PET-OMat-S (machine-learned potential) gives Al₂GaScN₄ (Pm, #6) (remark: without LO-TO splitting) a top optical phonon of 701 cm-1.
PBEsol gives Ru₂YSi₂ (I4/mmm, #139) (at a pressure of 8 GPa) (remark: without LO-TO splitting) a top optical phonon of 441 cm-1.
r²SCAN predicts that ordered Sc₀.₅Al₀.₅N (P3m1, #156) (lattice fixed to that of AlGaN₂) (remark: without LO-TO splitting) has a top optical phonon of 800 cm-1.
PBEsol predicts that Al₂GaSb₂As (P3m1, #156) (remark: without LO-TO splitting) has a top optical phonon of 354 cm-1.
PBE predicts that YTaO4 (P-4m2) (remark: without LO-TO splitting) has a top optical phonon of 654 cm-1. Experimentally, YTaO4 (C2/c) has a highest zone-centre phonon of 825 cm⁻¹ (powder, Raman at room temperature).
PBEsol gives wurtzite AlN (uniaxial strain ε = -2.4% along [112̄0]) (remark: without LO-TO splitting) a top optical phonon of 723 cm-1. Experiment gives AlN (F-43m) a highest zone-centre phonon of 646 cm⁻¹ (film, infrared spectroscopic ellipsometry).
SevenNet-l3i5 (machine-learned potential) predicts that Hf₂SrBaS₆ (P6̄m2, #187) (remark: without LO-TO splitting) has a top optical phonon of 370 cm-1.
SevenNet-l3i5 (machine-learned potential) predicts that CuIr (Pm3̄m, #221) (remark: without LO-TO splitting) has a top optical phonon of 200 cm-1.
MACE-MPA-0 (machine-learned potential) gives Cu₂Th (P6/mmm, #191) (remark: without LO-TO splitting) a top optical phonon of 177 cm-1.
MEAM (force field) predicts that B2 PtTi (Pm3̄m, #221) (at a pressure of 3 GPa) (remark: without LO-TO splitting) has a top optical phonon of 269 cm-1.
PBEsol predicts that γ-Ge3N4 (Fd-3m) (+0.75% biaxial strain in the (001) plane) (remark: without LO-TO splitting) has a top optical phonon of 814 cm-1. As measured, unstrained Ge3N4 (Fd-3m) has a highest zone-centre phonon of 856 cm⁻¹ (powder, Raman spectroscopy).
r²SCAN predicts that ZrPb₂GeO₆ (Amm2, #38) (under biaxial strain of -3.6% in the (100) plane) (remark: without LO-TO splitting) has a top optical phonon of 727 cm-1.
SevenNet-0 (machine-learned potential) predicts that Ca₄As₂S (P3m1, #156) (remark: without LO-TO splitting) has a top optical phonon of 287 cm-1.
PET-OMAD-S (machine-learned potential) predicts that β-Sn (I41/amd) (-1.6% uniaxial strain along [110]) (remark: without LO-TO splitting) has a top optical phonon of 133 cm-1. As measured, unstrained Sn (beta-Sn, body-centred tetragonal, I41/amd) has a highest zone-centre phonon of 125.1 cm⁻¹ (300 K, Raman scattering).
PET-OMat-S (machine-learned potential) gives NiPdSi₂ (P2₁/m, #11) (remark: without LO-TO splitting) a top optical phonon of 401 cm-1.
LDA predicts that a sheet of GeSe (on the lattice of GeTe) (remark: without LO-TO splitting) has a top optical phonon of 233 cm-1.
MACE-MPA-0 (machine-learned potential) predicts that AlCrMoC (P6₃mc, #186) (remark: without LO-TO splitting) has a top optical phonon of 492 cm-1.
SevenNet-l3i5 (machine-learned potential) predicts that FeCoPt2B4 (Pm) (remark: doubtful: it relaxed to a cell whose proportions differ from the given one's by over 8%; without LO-TO splitting) has a top optical phonon of 778 cm-1.
AM05 predicts that CuAgCl₂ (P3m1, #156) (under biaxial strain of +1.2% in the (0001) plane) (remark: without LO-TO splitting) has a top optical phonon of 242 cm-1.
PET-OMAD-S (machine-learned potential) predicts that a two-dimensional crystal of SnSe (remark: without LO-TO splitting) has a top optical phonon of 182 cm-1.
PBE predicts that ilmenite-type MgGeO₃ (R3̄, #148) (remark: without LO-TO splitting) has a top optical phonon of 665 cm-1. Experiment gives it a highest zone-centre phonon of 719 cm⁻¹ (powder, 293 K, Raman spectroscopy).
PBEsol gives cubic MoSrO₃ (Pm3̄m, #221) (remark: without LO-TO splitting) a top optical phonon of 632 cm-1.
PET-OMAD-S (machine-learned potential) predicts that GaInNSb (P3m1, #156) (remark: without LO-TO splitting) has a top optical phonon of 674 cm-1.
SevenNet-l3i5 (machine-learned potential) predicts that CuAl₂ (I4/mmm, #139) (at a pressure of 9 GPa) (remark: without LO-TO splitting) has a top optical phonon of 362 cm-1.
PBEsol gives sylvite (KCl) (remark: without LO-TO splitting) a top optical phonon of 139 cm-1. As measured, KCl (Fm-3m) has a highest zone-centre phonon of 145.4 cm⁻¹.
MACE-MPA-0 (machine-learned potential) gives NbHf₅C₃N₃ (P3m1, #156) (remark: without LO-TO splitting) a top optical phonon of 524 cm-1.
SevenNet-l3i5 (machine-learned potential) gives Zn₂PCl (P6̄m2, #187) (remark: without LO-TO splitting) a top optical phonon of 246 cm-1.
PBEsol gives Ga2AsSb (P-4m2) (on the lattice of In2AsSb) (remark: without LO-TO splitting) a top optical phonon of 177 cm-1.
PBE predicts that wurtzite GaSb (remark: without LO-TO splitting) has a top optical phonon of 214 cm-1. Experiment gives GaSb (zinc blende, F-43m) a highest zone-centre phonon of 225.6 cm⁻¹ (Raman scattering).
PET-MAD-S 1.6 (machine-learned potential) predicts that ordered InP₀.₅Sb₀.₅ (P3m1, #156) (remark: without LO-TO splitting) has a top optical phonon of 293 cm-1.
Vashishta (force field) gives wurtzite InP (P63mc) (at 0.5 GPa) (remark: without LO-TO splitting) a top optical phonon of 361 cm-1. In experiments on InP (F-43m), the highest zone-centre phonon is 304 cm⁻¹ (at room temperature, by Raman scattering, on a single crystal).
SevenNet-0 (machine-learned potential) gives Na₃Cl₂Br (I4/mmm, #139) ((110)-plane biaxial strain: +3%, cell clamped out of plane) (remark: without LO-TO splitting) a top optical phonon of 167 cm-1.